Simulation summary

Compound  Symmetry  System  Method  Remark  Result  observed
BaZn3Al4  P4/mmm  -  HSE06 hybrid DFT  doubtful  DOS near E$_{F}$ (about ±0.4 eV) 0.284 states/eV per atom  -
CaLa5  P4/mmm  (110) surface, 10.3 Å film  HSE06 hybrid DFT  doubtful: it includes the strain energy of another functional's geometry  surface energy per unit area 0.69 J m-2  -
MnFe7  I4/mmm  -  DFT (PBEsol)  without LO-TO splitting  ω$_{max}$(Γ) 316 cm^-1  -
SrZn4Ge3  P4/mmm  -  r2SCAN meta-GGA  -  DOS near E$_{F}$ (about ±0.4 eV) 0.203 states/eV per atom  -
Nb6RuAu  Pm-3  Ag substituting for Ru, 1 in 4  HSE06 hybrid DFT  -  DOS near E$_{F}$ (about ±0.4 eV) 0.695 states/eV per atom  -
AuAlClBr$_{3}$  -  S$_\text{Br}$ center (site 2 of 3) in a sheet, 1/18 substitution  r2SCAN meta-GGA  doubtful  IP 6.90 eV  -
TaCo$_{5}$(100) surface  Cmmm  thickness t = 3.6 Å  DFT-LDA  doubtful  spin polarisation in the vicinity of the Fermi level -53.03 %  -
GdZnSn$_{2}$(101) surface  P4/nmm  thickness t = 11.9 Å  DFT (PBEsol)  -  DOS near E$_{F}$ (about ±0.2 eV) 0.640 states/eV per atom; spin polarisation in the vicinity of the Fermi level -15.24 %; highest spin magnetic moment among all atomic sites 7.012 μB  -
Sc$_{2}$RhGeSi(010) surface  C2/m  thickness t = 8.0 Å  r2SCAN meta-GGA  -  surface energy per unit area 2.01 J m-2  -
NbVMo$_{2}$(110) surface  Fm-3m  thickness t = 8.8 Å  PET-MAD-S 1.6 (machine-learned potential)  -  surface energy per unit area 2.61 J m-2  -
LaH$_{2}$I  P-3m1  -  r2SCAN+D3(BJ)  -  volume 20.8 A^3/atom  -
PdCu$_{3}$  P6$_{3}$/mmc  N$_\text{i}^{×}$ center, 24-site supercell  mBEEF  -  DOS near E$_{F}$ (about ±0.4 eV) 0.325 states/eV per atom  -
MnGaSn  I4/mmm  (001) surface, 18.3 Å film  DFT (PBEsol)  -  surface energy per unit area 0.96 J m-2  -
Ga$_{3}$Al$_{3}$PAs$_{5}$  Pm  V$_\text{Al}^{×}$ center (site 3 of 3), 24-atom cell, μ$_{i}$ = μ$_{i}$(pure element)  PBEsol+D3  doubtful: it includes the strain energy of another functional's geometry  energy of formation 3.94 eV  -
Ba$_{3}$OS$_{2}$  P-3m1  S$_\text{i}^{×}$ center, 24-atom cell, μ$_{i}$ = μ$_{i}$(pure element)  SevenNet-0 (machine-learned potential)  -  energy of formation 0.39 eV  -
K$_{3}$OBr(100) surface  P4/mbm  thickness t = 10.9 Å  HISS  -  E$_{vac}$ − E$_{CBM}$ 0.63 eV  -
NbMnIrAl  F-43m  -  r2SCAN meta-GGA  -  Poisson's ratio (Voigt–Reuss–Hill average) 0.273; longitudinal acoustic velocity (polycrystalline average) 6.188 km/s; transverse sound velocity v$_{t}$ of the polycrystalline aggregate 3.457 km/s; θ$_{D}$^el 474.3 K  -
InAlSe2  C2/c  (001) surface, 22.1 Å film  r2SCAN meta-GGA  -  E$_{vac}$ − E$_{CBM}$ 3.99 eV  -
Pd$_{2}$Cu$_{2}$Sn(110) surface  C2/m  thickness t = 10.1 Å  MACE-MPA-0 (machine-learned potential)  -  surface energy per unit area 1.26 J m-2  -
Cu3Au-type Mn$_{3}$Sb(111) surface  -  thickness t = 4.3 Å  MACE-MPA-0 (machine-learned potential)  -  surface energy per unit area 1.02 J m-2  -
LaRh$_{6}$Si$_{3}$Sb  P-6m2  Al$_\text{Si}$ center, 1/9 substitution  r2SCAN meta-GGA  -  lattice parameter along the a axis 7.209 angstrom; unit cell dimension c 3.871 angstrom; mean distance between the dopant and its 10 nearest neighbours 2.735 angstrom; change in cell volume per atom 0.448 %  -
VMoNbS$_{6}$  -  Vac$_\text{S}^{×}$ center (next to 2 Mo and 1 V) in a sheet, 27-site supercell  DFT-LDA  -  vacuum work function 5.95 eV  -
Ti$_{3}$MoAl$_{2}$  Cmmm  -  r2SCAN meta-GGA  -  volume 16.0 A^3/atom  -
Na$_{3}$Sn$_{2}$F$_{6}$Cl  R-3c  Ca$_\text{Na}$ center (site 2 of 2), 1/6 substitution  TPSSh  doubtful: the cells may be in different spin or electronic states, so their differences needn't come from the stated change  calculated largest gap near E$_{F}$ 1.951 eV; net spin magnetic moment per cell 0.000 μB; highest spin magnetic moment among all atomic sites 0.000 μB  undoped Na3Sn2F6Cl (R-3c): band gap 3.88 eV (UV-vis-NIR diffuse reflectance)
NbV5Mo2  I4/mmm  neutral V vacancy (next to 8 V), 32-atom cell  HSE06 hybrid DFT  -  DOS near E$_{F}$ (about ±0.4 eV) 0.978 states/eV per atom  -
θ-Al2O3  C2/m  (100) surface, 11.5 Å film  r2SCAN meta-GGA  -  E$_{vac}$ − E$_{CBM}$ 1.94 eV  Al2O3 (phase not stated): electron affinity 1.35 eV
ZrMoO$_{4}$  I4$_{1}$/amd  vanadium atom occupying a zirconium lattice site, 1/4 substitution  r2SCAN meta-GGA  -  net spin magnetic moment per cell 9 μB; highest spin magnetic moment among all atomic sites 1.618 μB  -
AgCu$_{3}$(110) surface  Imma  thickness t = 7.9 Å  r2SCAN meta-GGA  -  vacuum work function 4.34 eV  -
MgAg$_{2}$TiS$_{4}$(100) surface  I-4  thickness t = 11.3 Å  HSE06 hybrid DFT  -  calculated band gap 2.31 eV  -
Ta$_{3}$Mo$_{3}$Al$_{2}$C$_{4}$  P-3m1  V$_\text{Ta}^{×}$ center (3-fold site), 48-site supercell  HSEsol  doubtful: the cells may differ in a second way, such as a distortion that only some of them made, so their differences needn't come from the stated change  DOS near E$_{F}$ (about ±0.4 eV) 0.326 states/eV per atom  -
TiSn$_{2}$S$_{6}$  P-31m  two-dimensional crystal, thickness of 2 layers  HSE06+D3  -  average nearest-neighbor distance 2.457 angstrom; thickness between the outermost atoms 8.865 angstrom; mean interlayer d-spacing 6.009 angstrom  -
Ti$_{6}$ZnAs$_{2}$(10-10) surface  P-62m  thickness t = 11.9 Å  r2SCAN meta-GGA  -  average nearest-neighbor distance 2.575 angstrom; film thickness t from the outermost nuclear positions 10.27 angstrom; min. internuclear distance 2.490 angstrom  -